{"compound": "PuI3", "system": "2D sheet", "method": "DFT (PBEsol)", "largest local spin magnetic moment μ_spin [μB]": 4.937}
{"compound": "rhombohedral TlFeO3", "space_group": "R-3, #148", "system": "applied [1-100]–[11-20] shear of +1.5%", "method": "r2SCAN meta-GGA", "largest local spin magnetic moment μ_spin [μB]": 2.416, "E_strain [meV atom⁻¹]": 0.480, "shear stress τ [GPa]": 0.709}
{"compound": "YFe4Cu3O12", "space_group": "Im-3", "system": "spins up-up-down-down", "method": "HSE06 hybrid DFT", "largest local spin magnetic moment μ_spin [μB]": 1.019}
{"compound": "CrMn2I6", "space_group": "C2/m", "system": "+1% biaxial strain in the (001) plane", "method": "HSE06 hybrid DFT", "largest local spin magnetic moment μ_spin [μB]": 4.549}
{"compound": "trigonal MnTiHfBa3O9", "space_group": "P3m1, #156", "method": "PBEsol+SOC", "largest local spin magnetic moment μ_spin [μB]": 2.654, "magnitude of the largest atomic orbital magnetic moment [μB]": 0.025}
{"compound": "hexagonal Fe2CuAgO4", "space_group": "P-6m2, #187", "method": "HSE06 hybrid DFT", "largest local spin magnetic moment μ_spin [μB]": 4.216}
{"compound": "orthorhombic SnFeNa2S4", "space_group": "Fmm2, #42", "system": "with the lattice vectors of Ag2FeSnS4", "method": "rSCAN", "largest local spin magnetic moment μ_spin [μB]": 3.272}
{"compound": "cubic UNaK2Cl6", "space_group": "Fm-3m, #225", "method": "SOGGA", "largest local spin magnetic moment μ_spin [μB]": 2.875}
{"compound": "orthorhombic TaFePb2O6", "space_group": "Pmm2, #25", "system": "uniaxial [001] strain of +2%", "method": "HSE06 hybrid DFT", "remark": "not the ground state", "largest local spin magnetic moment μ_spin [μB]": 4.210, "experiment": "unstrained TaFePb2O6 (alloy, R3m): ordered moment = 3.08 μB (for Fe, 10 K, neutron powder diffraction)"}
{"compound": "Ca2CrSbO6", "space_group": "C2/m", "system": "spins parallel", "method": "WC", "largest local spin magnetic moment μ_spin [μB]": 2.602, "experiment": "Ca2CrSbO6 (P21/c): ordered moment = 2.564 μB (for Cr, 2 K, neutron powder diffraction)"}
{"compound": "tetragonal Mn3Nb2Ti", "space_group": "P4/mmm, #123", "system": "uniaxial [001] strain of +2.4%", "method": "DFT (PBEsol)", "largest local spin magnetic moment μ_spin [μB]": 0.000, "E_strain [meV atom⁻¹]": 7.886, "uniaxial stress σ (positive in tension) [GPa]": 8.109}
{"compound": "Sr2FeZnO6", "space_group": "Fm-3m", "system": "at 6 GPa", "method": "HSE06 hybrid DFT", "largest local spin magnetic moment μ_spin [μB]": 2.649}
{"compound": "trigonal Fe3Na5K4F18", "space_group": "P-3m1, #164", "method": "r2SCAN meta-GGA", "largest local spin magnetic moment μ_spin [μB]": 4.290}
{"compound": "cubic MnNaCsH6", "space_group": "F-43m, #216", "method": "WC", "largest local spin magnetic moment μ_spin [μB]": 2.973, "magnetocrystalline anisotropy energy (MAE, easy axis positive) [meV atom⁻¹]": 0.000, "E_MCA/V (easy axis positive) [MJ/m³]": 0.000, "m_L (most magnetic element) [μB]": 0.003}
{"compound": "Mo4GaTe4Se4", "space_group": "F-43m", "method": "HSE06 hybrid DFT", "largest local spin magnetic moment μ_spin [μB]": 0.230}
{"compound": "triclinic CoMg2As2O8", "space_group": "P-1, #2", "method": "AM05", "largest local spin magnetic moment μ_spin [μB]": 2.580}
{"compound": "monoclinic SeO4", "space_group": "C2/c, #15", "method": "r²SCAN+D3(BJ)", "remark": "not the ground state", "largest local spin magnetic moment μ_spin [μB]": 0.557}
{"compound": "trigonal NpH3", "space_group": "P-3m1, #164", "system": "+2.4% equibiaxial strain in (0001)", "method": "HSE06 hybrid DFT", "remark": "doubtful: the result may have an error that comes from the set-up or the analysis", "largest local spin magnetic moment μ_spin [μB]": 2.872}
{"compound": "tetragonal FeCuS2", "space_group": "I-4, #82", "method": "HSE06 hybrid DFT", "largest local spin magnetic moment μ_spin [μB]": 3.606, "experiment": "FeCuS2 (I-42d): ordered moment = 3.57 μB (for Fe, at 4.2 K, by neutron diffraction, on a powdered natural specimen)"}
{"compound": "Sr2FeO4", "space_group": "I4/mmm", "system": "spins up-down-up-down", "method": "HSE06 hybrid DFT", "largest local spin magnetic moment μ_spin [μB]": 3.452, "experiment": "Sr2FeO4 (I4/mmm): ordered moment = 3.5 μB (for Fe, the largest in a cycloid that falls to 1.9 μB, at 1.8 K, by neutron diffraction, on a powder)"}
{"compound": "cubic AlCr4CuSe8", "space_group": "F-43m, #216", "system": "ε = +2% along [110], all other strain components zero", "method": "HSE06 hybrid DFT", "largest local spin magnetic moment μ_spin [μB]": 3.212}
{"compound": "monoclinic MnMg2Cl6", "space_group": "C2/m, #12", "system": "AFM stacking of FM (001) layers", "method": "B3PW91", "largest local spin magnetic moment μ_spin [μB]": 4.550}
{"compound": "Cr3Zn3O8", "space_group": "R-3m", "system": "on the lattice of Mo3Zn3O8", "method": "HSE06 hybrid DFT", "largest local spin magnetic moment μ_spin [μB]": 2.701}
{"compound": "tetragonal MnRb2CsO4", "space_group": "I-42m, #121", "method": "PBEsol+SOC", "largest local spin magnetic moment μ_spin [μB]": 1.572, "magnitude of the largest atomic orbital magnetic moment [μB]": 0.033}